First-principles data

crystal  symmetry  case  method  remark  result  experiment
ScZn2Ga  P4/mmm  Pb substituting for Ga, 1 in 8  DFT (LDA)  -  density of states N(E) averaged over approximately E_F ± 0.4 eV 0.526 states/eV per atom  -
MgAg2TiS4  I-4, #82  -  hybrid DFT (HSE06)  -  calculated band gap E_g 2.4 eV  -
Au  -  substitutional In, 1 of 27 replaced  DFT (PBEsol)  doubtful  density of states N(E) averaged over approximately E_F ± 0.4 eV 0.327 states/eV per atom  -
LaPt4Zn6  P-6m2, #187  neutral Zn vacancy (12-fold site), 33-atom supercell, referenced to the pure elements  hybrid DFT (HSE06)  doubtful: it includes the strain energy of another functional's geometry  ΔE_f 1.7 eV  -
GdTiO3  Pnma  -  DFT (r2SCAN)  doubtful: the cells may be in different spin or electronic states, so their differences needn't come from the stated change  DOS spin polarization near E_F 28.40 %  -
Zr2N2S  P-3m1  P substituting for N, 1 in 12  hybrid DFT (HSE06)  -  calculated largest energy gap near the Fermi level 0.875 eV; calculated energy separation between the highest filled and lowest empty states 0.875 eV  Zr2N2S (P63/mmc): optical gap = 2.9 eV (film, nanostructure, 99 nm, ellipsometry)
BaMg2FeH8 (10-10) surface  P-3m1, #164  11.7 Å thin film  HISS  doubtful: it includes the strain energy of another functional's geometry  specific surface energy 0.5 J/m2  -
Zn6Se5Te  P3m1  -  hybrid DFT (HSE06)  -  calculated largest energy gap near the Fermi level 1.528 eV; calculated energy separation between the highest filled and lowest empty states 1.528 eV  -